First-principles data

formula, space group, method, result, observed
InOBr (indium oxybromide), Pmmn, r2SCAN+rVV10, ρ 5.49 g/cm^3; E_hull (compound itself excluded from the hull) -2 meV atom⁻¹; energy of cohesion 3.84 eV per atom, -
natisite-type TiNa2GeO5, -, G0W0 with spin-orbit coupling, calculated E_g 6.37 eV, -
Ba3GeO, Pnma, r2SCAN+rVV10, lattice thermal conductivity κ_a at 300 K from r2SCAN BTE calculations 1.15 W/(m·K); b-axis lattice thermal conductivity at 300 K from the Boltzmann transport equation with r2SCAN 1.20 W/(m·K); lattice thermal conductivity κ_L in the c direction at 300 K from the phonon BTE with the r2SCAN functional 1.25 W/(m·K); phonon MFP at 50% of cumulative κ_L at 300 K from the Boltzmann transport equation with r2SCAN 9.9 nm; direction-averaged phonon thermal conductivity of the isotopically pure crystal at 300 K from the Boltzmann transport equation with r2SCAN 1.21 W/(m·K); four-phonon scattering fraction for heat-carrying modes at 300 K from the Boltzmann transport equation with r2SCAN 10.9 %, "thermal conductivity 0.77 W/(m K) (polycrystal, 80.4% dense, 300 K, less the electrons' part, laser flash)"
luzonite-type Ga3InAs4(110) surface, -, r2SCAN+rVV10, surface energy σ 0.79 J/m2, -
GaMg2AgS4, I-42m, DFT-HSE06, calculated direct band gap 3.33 eV; ρ 3.31 g/cm^3; E_hull (compound itself excluded from the hull) 5 meV atom⁻¹, -
CuCd2P2O8, P-1, r2SCAN+U, ρ 4.84 g/cm^3; E_hull (compound itself excluded from the hull) -16 meV atom⁻¹, -
rhombohedral lead metaniobate, R3m, DFT-r2SCAN, net magnetic moment μ 0.00 Bohr magnetons per atom, -
zincblende indium phosphide, -, HSE06+D3, ΔH_f -0.29 eV per atom, formation enthalpy -88.7 kJ/mol (298 K)